Calculated properties

Experiment gives Si0.5Ge0.5 (alloy, amorphous) an optical gap of 1.43 eV (film, hydrogenated a-Si,Ge:H, about 50 at.% Ge, magnetron sputtered, Tauc plot). When ordered Si<sub>0.5</sub>Ge<sub>0.5</sub> (R-3m, No. 166) ((0001)-plane biaxial strain: -1.5%) is calculated with B1WC, the theoretical E<sub>g</sub> is 1.0 eV.
We ran GGA-PBEsol on the W-Mo-Ru-Rh compound WMoRu<sub>4</sub>Rh<sub>2</sub> (Amm2, No. 38) and found that its enthalpy of formation is -0.2 eV/atom.
When nickel indium antimonide (Ni<sub>9</sub>In<sub>2</sub>Sb) (P-3m1, No. 164) is calculated with PBEsol+SOC, the density of states within about 0.4 eV of the Fermi energy is 1.065 states/eV per atom, the max. atomic spin moment m<sub>s</sub> is 0.080 Bohr magnetons and the maximum absolute local orbital moment is 0.008 Bohr magnetons.
We ran EAM (force field) on L12 AuNi<sub>3</sub> and found that its cell volume per atom is 12 Å3/atom.
We ran GFN1-xTB (tight binding) on In<sub>4</sub>As<sub>2</sub>PSb (I-4, No. 82) (remark: without LO-TO splitting) and found that its highest optical phonon frequency at Γ is 317 cm-1.
When strontium silver sulfide (SrAg<sub>2</sub>S<sub>2</sub>) (I4<sub>1</sub>/amd, No. 141) (under uniaxial strain of +2% in the [110] direction, other dimensions fixed) is calculated with GGA-PBEsol (remark: without LO-TO splitting), the highest optical phonon frequency at Γ is 347 cm-1.
When Ga<sub>5</sub>NAs<sub>4</sub> (Imm2, No. 44) is calculated with GGA-PBEsol, the density of states within about 0.2 eV of the Fermi energy is 0.026 states/eV per atom, the shear modulus (VRH average) is 46.30 GPa, the VRH Young's modulus is 116.1 GPa, the Hill-averaged Poisson ratio is 0.254, the Vickers hardness H<sub>V</sub> from an empirical formula is 6.991 GPa and the isotropic aggregate V<sub>P</sub> is 5.045 km/s.
When CdAlNO (Pmc21) is calculated with MACE-MPA-0 (machine-learned potential), the enthalpy of formation is -1.4 eV/atom.
We ran rVV10 on HfSn2S5Se (P3m1) and found that its cell volume per atom is 24 Å3/atom.
Experimentally, Mg0.5Zn0.5O (alloy, P63mc) has a band gap of 4.5 eV (film). We ran r2SCANh on ordered Mg<sub>0.5</sub>Zn<sub>0.5</sub>O (P3m1, No. 156) (m/n superlattice, m = 4, n = 4) and found that its theoretical E<sub>g</sub> is 2.6 eV.
We ran GGA-PBEsol on vanadium rhodium antimonide (VRhSb) (F-43m, No. 216) (pressure: 2.5 GPa) and found that its lowest q = 0 optical phonon frequency ν<sub>opt</sub> (minus sign if imaginary) is 207.8 cm-1.
When ordered Sn<sub>0.25</sub>Si<sub>0.75</sub> (Pmmn, No. 59) ((010)-plane biaxial strain: -1.5%) is calculated with PET-OMat-S (machine-learned potential), the cell volume per atom is 23 Å3/atom.
When the W-Pd-Pt compound WPdPt (Cmcm, No. 63) ((100)-plane biaxial strain: +1.2%) is calculated with vdW-DF3-opt1, the theoretical E<sub>g</sub> is 0.0 eV.
We ran optB88-vdW on the W-Ru compound W<sub>3</sub>Ru (Immm, No. 71) and found that its enthalpy of formation is 0.1 eV/atom.
When the Au-Ag-Zn compound Au<sub>2</sub>AgZn (P4/mmm, No. 123) (pressure: 8 GPa) is calculated with r²SCAN, the density of states within about 0.2 eV of the Fermi energy is 0.250 states/eV per atom and the mean Fermi velocity ⟨v<sub>F</sub>⟩ is 12.56 10⁵ m/s.
We ran LDA on GaBr<sub>2</sub>I (P6<sub>3</sub>/mmc, No. 194) ((11-20)-plane biaxial strain: -1.5%) (remark: doubtful: it relaxed to a cell whose proportions differ from the given one's by over 8%) and found that its cell volume per atom is 35 Å3/atom.